Computed values

| formula | symmetry | case | experiment | functional | remark | calculated band gap [eV] |
|---|---|---|---|---|---|---|
| In4BNP4 | R3m, #160 | -3.6% uniaxial strain along [0001] | - | AM05 | - | 0.00 |
| CdSc2SiO6 | R3 | on the lattice of CdIn2SiO6 | - | r²SCAN | - | 3.93 |
| Na3AsS4 (sodium tetrathioarsenate) | I-43m, #217 | - | - | MN12-SX | - | 2.99 |
| Sc4PAsBi2 | Imma, #74 | C2/m order with 62% unlike pairs | - | LDA | - | 0.00 |
| EuFCl | P4/nmm, #129 | - | - | r²SCANh | - | 1.82 |
| NiMo7 | P4/mmm | - | - | MS0 | - | 0.00 |
| MoSn2S4Se2 | C2/m | +2% biaxial strain in the (001) plane | - | PBEsol+DMFT | - | 0.00 |
| NbW2CoAl2 | Pmma, #51 | - | - | GGA-PBEsol | - | 0.00 |
| TaAl8 | I4/mmm, #139 | - | - | optB86b-vdW | - | 0.00 |
| K3Ag2AuAs2 | P1, #1 | - | - | vdW-DF2 | - | 1.12 |
| monteponite (cadmium(II) oxide) | - | +2% biaxial strain in the (001) plane | unstrained CdO (Fm-3m): optical gap = 2.5 eV (direct) | HSE | doubtful | 0.75 |
| AlGaO3 | C2/c, #15 | -1.6% biaxial strain in the (001) plane | AlGaO3 (alloy, R-3c): band gap = 6.45 eV (film, XPS energy-loss onset) | SOGGA | - | 3.04 |
| Ag2FeCuP2O8 | P-4, #81 | - | - | HSE | doubtful: it relaxed to a cell whose proportions differ from the given one's by over 8% | 1.50 |
| Sn3Zn2Te5 | R-3m | at 4 GPa | - | MS-PBEl | - | 0.00 |
| W2VSnS8 | Imm2, #44 | - | - | BEEF-vdW | - | 0.00 |
| Y2TaNbPb2 | P-4m2, #115 | - | - | HSE03 | - | 0.00 |
| Fe2NiB3 | R32, #155 | on the lattice of Fe2RuB3 | - | HISS | - | 0.00 |
| Pb4Sn3Te7 | R3m, #160 | -3.6% biaxial strain in the (0001) plane | - | r²SCAN | - | 0.00 |
| M-niobia | I4/mmm, #139 | -1% uniaxial strain along [110] | unstrained Nb2O5 (orthorhombic, Pbam): band gap = 3.5 eV | r²SCAN+SOC | - | 1.84 |
| C12H12As2S2 | P-1 | at 3 GPa | - | HSE12s | - | 2.00 |
| C2H6Br2SSe | P21/c | at 1.5 GPa | - | DD-r²SCANH | - | 4.08 |
| Cu4PbSiS4Se2 | Cm, #8 | -3.6% biaxial strain in the (001) plane, other dimensions held | - | r²SCAN | - | 0.00 |
| CsUTiTe5 | Pmma, #51 | +2.4% biaxial strain in the (001) plane | - | HSE | - | 0.00 |
| K3TaSe4 | I-42m | - | - | HSE | - | 3.32 |
| Sr3CaO4 | Cmmm, #65 | - | - | PBE0 | - | 5.52 |
| TaW2SiGe | Pmc21, #26 | - | - | r²SCAN | - | 0.00 |
| MoPt7 | P-6m2, #187 | - | - | HISS | - | 0.00 |
| Ag2HgGeSe4 | Pmn21, #31 | - | - | HSE | - | 0.59 |
| C6ClI2N3O6 | C2, #5 | - | - | HISS+SOC | - | 3.37 |
| CsHg2TlTe4 | I222, #23 | - | - | r²SCAN | - | 1.23 |
| Mg2Ge5ZnO8 | P4mm, #99 | on the lattice of Mg2Sn5ZnO8 | - | HSE | - | 1.14 |
| Na4C4P3N | Fmm2, #42 | C2 order | - | GGA-PBEsol | - | 2.34 |